DFT results

| Formula | Symmetry | Case | expt. | Method | Remark | Result |
|---|---|---|---|---|---|---|
| sodalite-type Mg4P6N12S | - | (110) facet | - | r²SCAN | may be polar | γ_surf 2.25 J m⁻² |
| BaAu2S2 | I4_1/amd | temperature: 600, bands: hse06, carriers: holes, doping: 19 | - | AMSET without the carriers' screening of phonons (r²SCAN's bands fitted to HSE06's, with spin-orbit coupling) | - | μ_h (AMSET, 600 K) 4 cm²/(V s); AMSET hole mobility along the second-best axis at 600 K 6 cm²/(V s); polar optical phonon (POP) fraction of intrinsic hole scattering at 600 K 99 %; intrinsic hole–polar-phonon scattering rate at 600 K 496.8 per ps; AMSET-calculated mobility at 600 K for a hole concentration of 10¹⁹ cm⁻³ 4 cm²/(V s); AMSET electrical conductivity at 600 K for a hole concentration of 10¹⁹ cm⁻³ 7 S/cm |
| Rb2AgAu2 | Immm | - | - | r²SCAN+rVV10 | - | theoretical electronic band gap 0.00 eV |
| Ag3Au3In | Ama2 | (100) facet | - | r²SCAN | - | workfunction 4.56 eV |
| chalcocyanite (CuSO4) | - | - | ordered moment 0.83 μB (for Cu, 4.2 K) | r²SCAN+U | - | largest site-resolved magnetic moment 0.76 μ_B; μ_0M 0.00 T; energy of the lowest non-ferromagnetic order relative to the ferromagnetic state -10 meV per magnetic atom |
| Re2IrGaGe4 | P-4n2 | temperature: 300 | - | Boltzmann equation in r²SCAN | - | directionally averaged lattice contribution to the thermal conductivity at 300 K (DFT, r2SCAN) 1.98 W/(m·K); smallest principal value of the lattice thermal conductivity tensor at 300 K from the Boltzmann transport equation with r²SCAN 1.64 W/(m·K); max-to-min anisotropy ratio of the phonon thermal conductivity at 300 K from r²SCAN BTE calculations 1.30; mean relative phonon linewidth at 300 K (r2SCAN) 2.1 %; fractional contribution of intermode tunnelling to κ_ph at T = 300 K from the phonon Boltzmann equation in r2SCAN 21.46 % |
| Nd(OH)2F | P2_1/m | - | - | HSE | 4f levels left out | theoretical minimum direct energy gap 6.39 eV |
| Zn2GeSiAs4 | I-42m | (102) surface | - | r²SCAN+rVV10 | - | ionization potential 5.14 eV |
| Ba2NdFeO6 | Fm-3m | - | - | r²SCAN+U | - | B_0 136 GPa |
| CaCl2 | P42/mnm | - | CaCl2 (Pnnm): volume 28.09 Å³/atom (diffraction) | r²SCAN | - | V/N 28.4 Å3/atom |
| Cu3CdO4 | Pm-3n | - | - | r²SCAN+U | - | V/N 10.7 Å3/atom |
| MgTa3B8 | P6/mmm | - | - | r²SCAN | - | B_0 277 GPa |
| Mg6Au3Sn | P4/mmm | - | - | GGA-PBEsol | - | elastic shear modulus 17 GPa; Young's modulus 45 GPa |
| Y4P2S | R-3m | (01-18) surface | - | r²SCAN | - | γ_surf 0.80 J m⁻² |
| InGaMoO6 | P321 | - | - | r²SCAN with the gap of HSE06, with independent particles | - | Im(ñ) of the film at 248 nm 1.87; refractive index n of the film at 248 nm 2.09 |
| K3Ba2Bi5O15 | R-3m | - | - | r²SCAN+rVV10 | - | B_0 127 GPa |
| Mn2Ni8Ga3Al2Si | R3m | - | - | r²SCAN | the magnetic order is undecided | net spin moment 0.00 μB per atom |
| Sc5Ta2B12 | P2/m | (001) facet | - | r²SCAN | - | workfunction 4.16 eV |
| CuAuSc2S4 | Pmc2_1 | - | - | r²SCANh | - | E_form -1.43 eV atom⁻¹ |
| BaNb3S6 | P-62m | - | - | r²SCAN | - | V/N 23.5 Å3/atom |
| In3AlGeSiAs4 | Pmn2_1 | - | - | HSE | - | theoretical electronic band gap 1.09 eV |
| Cu4B4TeSe7 | P1 | - | - | r²SCAN | - | B_0 92 GPa |
| In5Te6 | C2/m | - | - | r²SCAN+rVV10 | - | B_0 44 GPa |
| TeSeO4 | Pmc2_1 | - | - | r²SCAN+rVV10 | - | energy relative to the most stable decomposition products 24 meV atom⁻¹ |